Computed values

Ba₂HgO₃ (space group No. 166) by hybrid DFT (HSE06) -> theoretical band gap 3.54 eV
SrCuGe₃ (space group No. 107) by SevenNet-0 (machine-learned potential) -> elastic constant C44 13.55 GPa, Poisson's ratio (Hill average) 0.397, longitudinal speed of sound in a polycrystal 3.625 km/s, transverse speed of sound in a polycrystal 1.496 km/s, elastic Debye temperature 184.2 K
In₂Ga₂PAs₃ (space group No. 156) by vdW-DF2 -> volume 28.7 Å³ per atom
RhIn₂ (space group No. 36), uniaxially strained by +1.5% along [001] by hybrid DFT (HSE06) -> lowest optical phonon at the zone centre (negative if imaginary) 32.85 cm⁻¹
Ca₂BrF₃ (space group No. 224) by DFT (PBEsol) -> highest zone-centre vibration of the computed cell 373.9 cm⁻¹
Ti2RuSi2 (space group P4/mbm) by DFT (PBEsol) -> formation energy -0.84 eV per atom
TiPd₃Au₂ (space group No. 65) by DFT (PBEsol) -> bulk modulus 193 GPa
Lu₂PdAg (space group No. 123), uniaxially strained by +0.5% along [110] by DFT (r2SCAN) -> energy relative to the unstrained cell 0.159 meV/atom, uniaxial stress, positive in tension 0.516 GPa
Cu₂SiSe₃ (space group No. 9) by DFT (r2SCAN) -> formation energy -0.35 eV per atom
BaSr2S3 (space group Immm) by DFT (PBEsol) -> volume 28.3 Å³ per atom
ordered YTe₀.₅S₀.₅ (space group No. 194) by BEEF-vdW -> formation energy -1.72 eV per atom
Ge2BiGaSe5 (space group Cm) by DFT (r2SCAN) (remark: doubtful) -> mean electronic relative permittivity 13.09, long-wavelength refractive index (mean over directions) 3.618
LiZn₂GaS₄ (space group No. 121), pressurized to 15 GPa by r2SCAN0 -> volume 16.7 Å³ per atom
Cd₂HgZn₂S₅ (space group No. 160) by Stillinger-Weber (force field) -> lowest optical phonon at the zone centre (negative if imaginary) 41.94 cm⁻¹
Ag₂CaSrCl₆ (space group No. 146) by revTPSS (remark: doubtful) -> hole mass (harmonic mean over directions) 1.589 m_e
A15 V₃Sb by DFT (r2SCAN) (remark: without LO-TO splitting) -> highest zone-center phonon frequency 278 cm⁻¹
LuCuSe₂ (space group No. 12) by MS1 (remark: doubtful: it includes the strain energy of another functional's geometry) -> formation energy -1.19 eV per atom
InCdBiBr6 (space group P312) by rev-vdW-DF2 -> mean electron effective mass 0.85 electron masses
KHF2 (space group R-3m) by DFT (r2SCAN) -> volume 17.0 Å³ per atom [measured: KHF2 (I4/mcm): volume 13.68 Å³/atom (diffraction)]
Al₂CrN₃ (space group No. 12) by DFT (r2SCAN) -> net magnetic moment 0.00 μB per atom
ordered MgS₀.₅Te₀.₅ (space group No. 160) by DFT (r2SCAN) (remark: without LO-TO splitting) -> highest zone-center phonon frequency 376 cm⁻¹
Mg₂Cd₃SeTe₄ (space group No. 160), +2.4% (101̄0) biaxial strain, out-of-plane dimension fixed by hybrid DFT (HSE06) -> lowest optical phonon at the zone centre (negative if imaginary) 24.24 cm⁻¹
LaAgSSe (space group No. 166) by N12 -> formation energy -1.29 eV per atom
Hg₄SSe₂Te (space group No. 115) by GAM -> elastic constant C44 17.55 GPa, Poisson's ratio (Hill average) 0.334, longitudinal speed of sound in a polycrystal 2.668 km/s, transverse speed of sound in a polycrystal 1.332 km/s, elastic Debye temperature 138.4 K
Li₂BeSiTe₄ (space group No. 82), pressurized to 4 GPa by DFT (PBEsol) (remark: without LO-TO splitting) -> highest zone-center phonon frequency 509 cm⁻¹
Ba₂CaGeTe₄ (space group No. 10), keeping the Ba₂CaSnTe₄ lattice by ωB97X -> theoretical smallest direct gap 6.535 eV
LiAgCu (space group No. 44) by hybrid DFT (HSE06) -> volume 14.7 Å³ per atom
TaNbPd (space group No. 129) by hybrid DFT (HSE06) -> density of states within about 0.4 eV of the Fermi level 0.611 states/eV per atom
Hf₃VSi₄ (space group No. 47) by DFT (PBEsol) -> volume 16.0 Å³ per atom
BaAlZn₂ (space group No. 225) by DFT (PBEsol) -> mean Fermi velocity 8.650 10⁵ m/s, elastic constant C11 76.15 GPa, elastic constant C12 28.42 GPa, elastic constant C44 -0.94 GPa, Drude plasma energy (mean over directions) 5.992 eV, resistivity times mean free path, ρλ (mean over directions) 11.79 10⁻¹⁶ Ω m²
Mg2CdSe2Te (space group Cmc21) by r2SCAN-L -> volume 29.0 Å³ per atom
CsZnSbBr₆ (space group No. 149) by DFT (PBEsol) -> volume 37.9 Å³ per atom